DFT results

crystal, space group, case, theory, remark, result, lab value
2H-MoSe2, -, "As replacing Se, at the defect's most favorable μ limit", r2SCAN+rVV10 with HSE06 band edges, -, defect formation energy E^f for a mid-gap Fermi level 0.35 eV, -
Sr2NiO4, "Fd-3m, #227", "(311) surface plane, top layer 3 O, then Ni and, on the other side, top layer O, then Sr", r2SCAN meta-GGA, -, tensile surface stress averaged over both faces and all in-plane directions -0.6 N/m, -
LiMgAuSn, "F-43m, #216", "(100) surface plane, top layer a half-occupied layer of MgSn, then LiAu", r2SCAN meta-GGA, -, surface formation energy 0.58 J/m2, -
h-BN, -, interstitial As, HSE06 hybrid DFT, -, (-/3-) thermodynamic transition level above the valence band edge 4.62 eV; (-/3-) thermodynamic transition level below the conduction band edge 0.90 eV, -
Ba5P5I3, C2/m, "(001) surface, ending in I over Ba, P and P", r2SCAN+rVV10, -, surface formation energy 0.42 J/m2, -
SrSiO3, Pm-3m, "Cl on O's site, in the growth that favours it most", r2SCAN with HSE06 band edges, -, formation energy in the +1 charge state with the Fermi level at the valence band maximum 1.66 eV; formation energy in the 0 charge state with the Fermi level at the valence band maximum 6.36 eV, -
Ca4Al2Si2O11, "C2, #5", "neutral Al-site vacancy, aluminum chemical potential at its upper limit", r2SCAN meta-GGA, -, formation energy 11.53 eV, -
PbLa2I8, "C2/m, #12", -, r2SCAN+rVV10, -, E_f -1.46 eV per atom, -
Y2Cu2O5, "Pnma, #62", -, r2SCAN meta-GGA, -, E_f -2.45 eV per atom, "Y2Cu2O5 (Pna21): formation enthalpy = -2210 kJ/mol (powder, 298.15 K)"
Cd0.625Pd0.375Se, P63mc, random alloy, r2SCAN+rVV10, "The cell didn't keep the structure that is given, since its atoms moved up to 1.2 Å from their sites, the atoms of one kind of site moved 0.47 Å together and it was strained by 12%, so its values are those of a distorted form", cell volume per atom 24.2 Å3/atom, -
KHTeOF4, P21, "(001) surface, ending in O over HF", r2SCAN meta-GGA, -, change in distance of the outermost O atoms from the slab midplane on relaxation 0.01 Å, -
BaAgAuBi2, "P21/m, #11", "(010) surface plane, top layer BaAgAuBi2, then BaAgAuBi2", r2SCAN+rVV10, -, surface formation energy 0.68 J/m2, -